DFT results

* SiO2 (No. 12): r2SCAN meta-GGA (remark: has imaginary modes; without LO-TO splitting) top optical phonon 1269 cm⁻¹ [experiment: SiO2 (rutile (stishovite), P42/mnm): highest zone-centre phonon = 967 cm⁻¹ (Raman scattering)]
* strontium calcium zinc phosphide SrCaZnP2 (No. 36): r2SCAN meta-GGA (remark: without LO-TO splitting) top optical phonon 299 cm⁻¹